First-principles data

Task: estimate the r2SCAN meta-GGA result for K2Au3 (Immm) (+2.4% biaxial strain in the (001) plane).
Answer: mean atomic volume 27.9 Å^3/atom
In the lab, unstrained K2Au3 (Immm) shows a volume of 27.04 Å³/atom (diffraction).

Task: estimate the r2SCAN meta-GGA result for Sn3STe2 (I4/mmm).
Answer: mean atomic volume 29.8 Å^3/atom

Q: What does WC give for K2Ag2SeTe (P4mm) (+2% biaxial strain in the (001) plane, other dimensions held)?
A: The calculated lowest direct band-gap energy E_dir is 0.514 eV.

Task: estimate the GGA-PBE result for LaCrGe2 (Cmcm) (+3.38% shear strain between [100] and [001]).
Answer: net magnetic moment μ 0.87 Bohr magnetons per atom

Task: estimate the GGA-PBEsol result for K3CoF6 (Fm-3m) (+4.5% biaxial strain in the (001) plane).
Answer: volumetric mass density 2.705 g cm⁻³, average distance from each atom to its closest neighbor 2.216 Å, shortest Co–neighbor distance in the first coordination shell 1.861 Å, maximum first-shell bond length around cobalt 1.966 Å and strain component in the direction normal to (001) -1.798 %
As measured, unstrained K3CoF6 (cubic, Fm-3m) has a density of 3.11 g/cm³.

Q: What does GFN1-xTB (tight binding) give for W2MoS6 (Cm) (+2.4% biaxial strain in the (001) plane) (remark: doubtful)?
A: The conduction-band effective mass is 0.73 m_e.

Q: What does GLLB-SC give for TlBiCl4 (Cmmm)?
A: The conduction-band effective mass is 0.62 m_e.

Q: What does WC give for scheelite-type silver perrhenate (+3.6% biaxial strain in the (100) plane, other dimensions held)?
A: The conduction-band effective mass is 1.01 m_e.

Task: estimate the PBE+D3(BJ) result for Ga2NP (P-6m2).
Answer: mean atomic volume 17.3 Å^3/atom

Task: estimate the PET-OMat-S (machine-learned potential) result for LiAgMgTe2 (C2/m).
Answer: mean atomic volume 29.5 Å^3/atom

Q: What does PET-OMat-S (machine-learned potential) give for Cu3Co (Pmm2) (remark: without LO-TO splitting)?
A: The ω_max(Γ) is 260 1/cm.

Task: estimate the PET-OMat-S (machine-learned potential) result for ordered Ta0.5Nb0.5P (C2) (C2 order).
Answer: mean atomic volume 16.0 Å^3/atom

Task: estimate the r2SCAN+D3(BJ)-ATM result for ordered Hf0.2Zr0.8O2 (R-3m) (at 15 GPa).
Answer: conduction-band effective mass 0.86 m_e

Q: What does GW (G0W0 from PBE) give for Sr2HfPbO6 (Amm2)?
A: The calculated VBM–CBM gap is 2.00 eV.

Task: estimate the GGA-PBE result for A-type lutetium oxide (P-3m1) (+1.6% uniaxial strain along [0001]).
Answer: ⟨ε_⊥⟩ -0.383 %

Task: estimate the GGA-PBE result for BaLaGaO4 (I4mm) (+1.5% uniaxial strain along [001]) (remark: without LO-TO splitting).
Answer: ω_max(Γ) 559 1/cm

Task: estimate the GFN1-xTB (tight binding) result for ordered AlAs0.25P0.75 (P-43m).
Answer: G_H 35.76 GPa, isotropic Young's modulus in the Voigt–Reuss–Hill (VRH) scheme 91.61 GPa, C11 101.2 GPa, C12 53.91 GPa, C44 47.23 GPa and polycrystalline Poisson's ratio ν (Hill average) 0.281

Q: What does GGA-PBEsol give for LaBiFe2O6 (R32) (at 7.5 GPa) (remark: doubtful)?
A: The net magnetic moment μ is 0.60 Bohr magnetons per atom.

Q: What does PET-OMat-S (machine-learned potential) give for Hf5NbN6 (C2/m)?
A: The formation enthalpy is -1.69 eV atom⁻¹.

Q: What does PET-OMAD-S (machine-learned potential) give for Hg2InVAs4 (I-4)?
A: The C44 is 13.51 GPa.

Task: estimate the GGA-PBE result for TbCr2Fe10 (Immm).
Answer: a 4.661 Å, b-axis length 8.354 Å and lattice parameter c 8.442 Å

Q: What does GFN1-xTB (tight binding) give for SnSi2Ge3 (Cc)?
A: The G_H is 34.02 GPa, the isotropic Young's modulus in the Voigt–Reuss–Hill (VRH) scheme is 88.70 GPa, the polycrystalline Poisson's ratio ν (Hill average) is 0.304, the empirical-model Hv is 5.137 GPa, the longitudinal acoustic velocity (polycrystalline average) is 5.204 km s⁻¹ and the shear sound speed (polycrystalline) is 2.764 km s⁻¹.

Q: What does GGA-PBE give for Pb6CdSe7 (R-3m) (remark: doubtful)?
A: The conduction-band effective mass is 0.12 m_e.

Q: What does vdW-DF-cx give for C15 CaPd2 (Fd-3m)?
A: The mean atomic volume is 18.4 Å^3/atom.